When rhombohedral germanium monoselenide is calculated with LDA, the bulk modulus K is 56 GPa. In the lab, GeSe (Pnma) shows a bulk modulus of 37.9 GPa.